Crystal & Symmetry & Method & Volume by a learned potential, on a structure that it relaxed and DFT didn't [Å³ per atom] & Formation energy by a learned potential, on a structure that it relaxed and DFT didn't [eV per atom] & Energy above rivals by a learned potential, on a structure that it relaxed and DFT didn't [meV per atom] & expt. \\
\hline
hexagonal Li$_{2}$HfV$_{6}$N$_{9}$ & P6$_{3}$/mcm & a learned potential, on a structure that the potential relaxed and DFT didn't & 8.79 & -1.113 & 52 & - \\
trigonal Be$_{2}$ScN$_{2}$ & P$\bar{3}$m1 & a learned potential, on a structure that the potential relaxed and DFT didn't & 8.09 & -1.290 & 181 & - \\
orthorhombic TaMoCN & Pmm2 & a learned potential, on a structure that the potential relaxed and DFT didn't & 10.48 & -0.697 & 27 & - \\
tetragonal NbWO$_{4}$F$_{2}$ & P4/mmm & a learned potential, on a structure that the potential relaxed and DFT didn't & 14.62 & -2.522 & 143 & - \\
tetragonal Cu$_{3}$ZnO$_{4}$ & P4/m & a learned potential, on a structure that the potential relaxed and DFT didn't & 10.36 & -0.854 & 169 & - \\
tetragonal Zr$_{3}$Al$_{2}$ & P4$_{2}$/mnm & a learned potential, on a structure that the potential relaxed and DFT didn't & 20.17 & -0.430 & 21 & formation enthalpy -245 kJ/mol (tetragonal Al2Zr3 type (tP20), 298 K, solution calorimetry in liquid Al) \\
ZnSn2Cl6 & P-31m & a learned potential, on a structure that the potential relaxed and DFT didn't & 26.86 & -1.158 & 99 & - \\
Mg2Nb3N4 & R3m & a learned potential, on a structure that the potential relaxed and DFT didn't & 11.59 & -1.082 & 89 & - \\
Hf3Si & Cmcm & a learned potential, on a structure that the potential relaxed and DFT didn't & 19.97 & -0.501 & 79 & - \\
Li5NiN4 & P4/m & a learned potential, on a structure that the potential relaxed and DFT didn't & 7.68 & -0.233 & 106 & - \\
orthorhombic Cs$_{3}$AlCH$_{2}$Te$_{2}$ & Pbca & a learned potential, on a structure that the potential relaxed and DFT didn't & 30.28 & -0.758 & 52 & - \\
monoclinic CrRuB$_{8}$ & P2/m & a learned potential, on a structure that the potential relaxed and DFT didn't & 7.70 & -0.123 & 87 & - \\
Sc3Zn2B4 & P-3m1 & a learned potential, on a structure that the potential relaxed and DFT didn't & 12.87 & -0.604 & 104 & - \\
trigonal Na$_{2}$YB$_{6}$C$_{6}$ & P$\bar{3}$1m & a learned potential, on a structure that the potential relaxed and DFT didn't & 10.84 & -0.167 & 137 & - \\
Mo3AlGe3Si2 & C2 & a learned potential, on a structure that the potential relaxed and DFT didn't & 14.31 & -0.292 & 26 & - \\
trigonal Hf$_{6}$Te$_{2}$S & P$\bar{3}$1m & a learned potential, on a structure that the potential relaxed and DFT didn't & 22.18 & -0.634 & 181 & - \\
hexagonal LiBeP & P6$_{3}$mc & a learned potential, on a structure that the potential relaxed and DFT didn't & 11.86 & -0.646 & 40 & LiBeP (P4/nmm): volume 13.15 Å³/atom (diffraction) \\
triclinic Bi$_{2}$Hg$_{4}$TaF$_{12}$ & P1 & a learned potential, on a structure that the potential relaxed and DFT didn't & 19.00 & -2.162 & 52 & - \\
monoclinic BaPbGd$_{2}$Ga$_{2}$O$_{8}$ & P2$_{1}$ & a learned potential, on a structure that the potential relaxed and DFT didn't & 13.97 & -2.786 & 45 & - \\
rhombohedral Y$_{2}$NbMoC$_{3}$ & R3m & a learned potential, on a structure that the potential relaxed and DFT didn't & 14.64 & -0.330 & 186 & - \\
B2AsP3 & Cmc21 & a learned potential, on a structure that the potential relaxed and DFT didn't & 14.80 & -0.260 & 74 & - \\
ScWC2 & R-3m & a learned potential, on a structure that the potential relaxed and DFT didn't & 10.94 & -0.479 & 13 & - \\
cubic Bi$_{3}$W$_{3}$O$_{11}$ & Pn$\bar{3}$ & a learned potential, on a structure that the potential relaxed and DFT didn't & 12.20 & -1.710 & 125 & - \\
orthorhombic Hf$_{2}$TiS$_{3}$Br$_{3}$ & Pmmn & a learned potential, on a structure that the potential relaxed and DFT didn't & 22.81 & -1.619 & 51 & - \\